{"compound": "Bi2FeCrO6", "space_group": "P21", "method": "r²SCAN+U", "volume per atom [A^3/atom]": 12.1}
{"compound": "As2 Ge1 Sn2", "space_group": "R-3m, #166", "method": "optB86b-vdW", "volume per atom [A^3/atom]": 23.8}
{"compound": "Br5 Si1 Y1", "space_group": "P2_1/m, #11", "method": "r2SCAN meta-GGA", "volume per atom [A^3/atom]": 37.0}
{"compound": "I1 La1 O1", "space_group": "Imm2, #44", "method": "r²SCAN+rVV10", "volume per atom [A^3/atom]": 26.7, "measured": "I1 La1 O1 (P4/nmm): volume = 26.12 Å³/atom (diffraction)"}
{"compound": "vanadium molybdenum germanide V3Mo2Ge3", "space_group": "P6_3/mcm, #193", "method": "DFT (PBEsol)", "volume per atom [A^3/atom]": 14.5}
{"compound": "PtTeSe", "space_group": "R3m", "method": "r²SCAN+rVV10", "volume per atom [A^3/atom]": 24.8}
{"compound": "Bi5 Li1 Lu4 Mg1 Pt4", "space_group": "P3m1, #156", "method": "r2SCAN meta-GGA", "volume per atom [A^3/atom]": 24.7}
{"compound": "Ge5 P6", "space_group": "C2/m, #12", "method": "HSE06 hybrid DFT", "volume per atom [A^3/atom]": 25.5}
{"compound": "Ba1 Pr1 S4 Sc2 Se2 Tl1", "space_group": "Cc, #9", "method": "r2SCAN meta-GGA", "volume per atom [A^3/atom]": 25.5}
{"compound": "Nb2 Si1 Te4", "space_group": "P2_1/c, #14", "method": "rev-vdW-DF2", "volume per atom [A^3/atom]": 25.9}
{"compound": "ZrNb2C3", "space_group": "P4/nmm", "method": "r2SCAN meta-GGA", "volume per atom [A^3/atom]": 11.8}
{"compound": "copper indium molybdenum oxide Cu2InMoO4", "space_group": "R-3m, #166", "method": "r²SCAN+U", "volume per atom [A^3/atom]": 13.4}
{"compound": "yttrium germanide YGe2", "space_group": "Cmcm, #63", "method": "r2SCAN meta-GGA", "volume per atom [A^3/atom]": 21.5}
{"compound": "BAsO3", "space_group": "Cc", "method": "r2SCAN meta-GGA", "volume per atom [A^3/atom]": 14.2}
{"compound": "Li2NiIr2Zn intermetallic", "space_group": "Cm, #8", "method": "r2SCAN meta-GGA", "volume per atom [A^3/atom]": 12.9}
{"compound": "PtSnS4", "space_group": "R-3m", "method": "r²SCAN+rVV10", "volume per atom [A^3/atom]": 21.3}
{"compound": "Al1 S3 Si1", "space_group": "Cmc2_1, #36", "method": "HSE06+D3", "volume per atom [A^3/atom]": 18.3}
{"compound": "Bi3 S2 Te2", "space_group": "C2/m, #12", "method": "r²SCAN+rVV10", "volume per atom [A^3/atom]": 32.1}
{"compound": "lithium titanium cobalt silicide LiTiCoSi", "space_group": "F-43m, #216", "method": "r2SCAN meta-GGA", "volume per atom [A^3/atom]": 11.6}
{"compound": "KTlPb", "space_group": "P4/nmm", "method": "r2SCAN meta-GGA", "volume per atom [A^3/atom]": 36.5}
{"compound": "Cu2 Hg1 S1 Si1 Te3", "space_group": "Cm, #8", "method": "r²SCAN+rVV10", "volume per atom [A^3/atom]": 25.2}
{"compound": "molybdenum technetium nitride MoTc6N", "space_group": "R-3, #148", "method": "r2SCAN meta-GGA", "volume per atom [A^3/atom]": 13.3}
{"compound": "Al1 Ba1 Ga1 Li1 N2 Na1 O2", "space_group": "P2/m, #10", "method": "r2SCAN meta-GGA", "volume per atom [A^3/atom]": 12.8}
{"compound": "zirconium niobium nitride Zr4NbN2", "space_group": "I4/mmm, #139", "method": "DFT (PBEsol)", "volume per atom [A^3/atom]": 15.7}
{"compound": "Ge1 Mg1 Se3", "space_group": "Pm, #6", "method": "r2SCAN meta-GGA", "volume per atom [A^3/atom]": 25.7}
{"compound": "magnesium cadmium selenide Mg3Cd5Se16", "space_group": "P1, #1", "method": "r²SCAN+rVV10", "volume per atom [A^3/atom]": 23.6}
{"compound": "Ba4YBi2TaO12", "space_group": "P2/m", "method": "r2SCAN meta-GGA", "volume per atom [A^3/atom]": 15.8}
{"compound": "S1 Se1 Sn1", "space_group": "R3m, #160", "method": "HSE06+D3", "volume per atom [A^3/atom]": 23.6}
{"compound": "B2 C1 La1 Pt2", "space_group": "I4/mmm, #139", "method": "r2SCAN meta-GGA", "volume per atom [A^3/atom]": 13.5}
{"compound": "magnesium gallium chromium oxide MgGaCrO4", "space_group": "P4_122, #91", "method": "r²SCAN+U", "volume per atom [A^3/atom]": 10.1}
{"compound": "Hf11Fe25Ge12", "space_group": "P4/mmm", "method": "r2SCAN meta-GGA", "volume per atom [A^3/atom]": 13.0}
{"compound": "iron aluminum titanium nitride Fe2Al3Ti5N10", "space_group": "P3m1, #156", "method": "r2SCAN meta-GGA", "volume per atom [A^3/atom]": 10.0}